| Compound | Symmetry | System | Functional | Remark | Result | experiment |
|---|---|---|---|---|---|---|
| LaY4Al5 | P4/mmm | (110) surface plane, 10.2 Å thick film | HSE03+SOC | - | average DOS within approximately ±0.2 eV of the Fermi level 0.417 states/eV per atom | - |
| ZrSn3S5BrTe2 | Cm | pair in the far arrangement | HSE12 | doubtful: it includes the strain energy of another functional's geometry | defect pairing energy (negative when pairing is favourable) -0.168 eV | - |
| MgNi3 | P-4m2 | neutral Mg-on-Ni antisite (16-fold site), 24-atom cell | PBEsol | - | average DOS within approximately ±0.4 eV of the Fermi level 0.956 states/eV per atom | - |
| Be2Ru | P63/mmc | (10-10) surface plane, 7.5 Å thick film | MS-PBEl | - | average DOS within approximately ±0.2 eV of the Fermi level 0.685 states/eV per atom | - |
| rock-salt ZnO | - | (110) surface plane, 9.1 Å thick film | HSE03 | - | theoretical band gap 1.3 eV | bulk ZnO (phase not stated): band gap = 3.4 eV (Zn-excess phosphor) |
| Ta2NbVN4 | Pmm2 | P(N) (next to 1 Nb, 3 Ta and 2 V), on 1 of 16 sublattice sites | HSE06 | - | ΔE_sub 2.6 eV | - |
| La6RuIr2Rh | R3 | neutral Ru(Ir) (next to 6 La and 1 Ru), 30-site supercell | r2SCAN+D3(BJ)-ATM | - | average DOS within approximately ±0.4 eV of the Fermi level 0.529 states/eV per atom | - |
| AgIn | P6/mmm | neutral Ag(In) (site 1 of 2), 36-site supercell | LDA | - | average DOS within approximately ±0.4 eV of the Fermi level 0.349 states/eV per atom | - |
| Mg2ZnO3 | Ama2 | (010) surface, 4.0 Å film | r2SCAN+D3(BJ)-ATM | - | surface formation energy 1.1 J m⁻² | - |
| ramsdellite-type TiO2 | - | (100) surface plane, 18.8 Å thick film | PBEsol | - | EA 5.3 eV | TiO2 (rutile, P42/mnm): electron affinity = 4 eV |
| Sr5Ca | Pmmn | - | HSE06 | - | theoretical band gap 0.0 eV | - |
| Zr3As2 | Pnma | (001) surface plane, 10.1 Å thick film | HSE06 | - | average DOS within approximately ±0.2 eV of the Fermi level 0.502 states/eV per atom | - |
| Pd3Ge | Pnma | (010) surface plane, 11.6 Å thick film | SG4 | doubtful: it includes the strain energy of another functional's geometry | surface formation energy 1.9 J m⁻² | - |
| HfZrVS6 | Cm | 2D form, layer count 1 | LDA | - | electron work function 6.0 eV | - |
| scheelite-type BaWO4 | - | Rb(Ba), on 1 of 4 sublattice sites | PBEsol | - | cell spin magnetic moment 1 μB; largest atomic spin magnetic moment 0.078 μB | - |
| ordered Mg0.2Zn0.8S0.8Se0.2 | Imm2 | - | r2SCAN+SOC | - | harmonic mean of the directional hole effective masses 0.525 m₀ | - |
| Ga2AlAsTeS2 | Cm | - | PBEsol | - | enthalpy of formation -0.5 eV atom⁻¹ | - |
| double perovskite Cs2NaBiF6 | - | neutral V(Cs), relative to the pure elements, supercell of 30 atoms | SevenNet-0 (machine-learned potential) | - | ΔEf 4.0 eV | - |
| MnFe3PtPd | Pmm2 | (110) surface, 4.3 Å film | PBEsol | - | electron work function 4.8 eV | - |
| CaCuAsF | P4/nmm | - | MS-PBEl | - | theoretical band gap 0.0 eV | - |
| Nb4Rh | R-3m | neutral C(i), 35-site supercell | r2SCAN | - | average DOS within approximately ±0.4 eV of the Fermi level 0.834 states/eV per atom | - |
| PtAuCuIn | I-4m2 | - | PBEsol | without LO-TO splitting | top zone-centre optical mode 179 1/cm | - |
| Rb2ZrCl2I4 | C2/m | - | LDA | - | theoretical band gap 1.8 eV | - |
| NbMnFeAl | F-43m | (110) surface, 4.2 Å film | TASK | - | magnetization M 0.9 μB/atom | - |
| CuAu-I-type PtMn | - | Sn(Pt), on 1 of 16 sublattice sites | r2SCAN | doubtful: the run may have ended in a false, metastable or unconverged electronic or spin state | average DOS within approximately ±0.4 eV of the Fermi level 0.340 states/eV per atom; largest atomic spin magnetic moment 4.100 μB | - |
| Sc4ZrAg5 | P4/mmm | (101) surface plane, 9.9 Å thick film | HSE06 | - | average DOS within approximately ±0.2 eV of the Fermi level 0.723 states/eV per atom | - |
| Al5N4As | Cm | - | WC | - | average DOS within approximately ±0.4 eV of the Fermi level 0.089 states/eV per atom | - |
| FeNi2S4 | I41/amd | Ge substituting for Ni, 1 in 8 | AM05 | doubtful: it includes the strain energy of another functional's geometry | ΔE_sub 0.9 eV | - |
| Ba2HfS2Se2 | I4/mmm | (001) surface plane, 16.2 Å thick film | LDA | - | ionization potential (IP) 4.9 eV | - |
| BaBePH | P3m1 | (11-20) surface plane, 13.9 Å thick film | HSE06 | - | theoretical direct band gap 2.484 eV | - |
| SrMgO2 | P3121 | - | HSE06 | - | K0 94 GPa | - |
| sulvanite-type Cu3VSe4 | - | - | PBEsol | - | cell length a 5.518 Å | a = 5.571 Å (295 K, combined Rietveld refinement of X-ray and neutron powder diffraction) |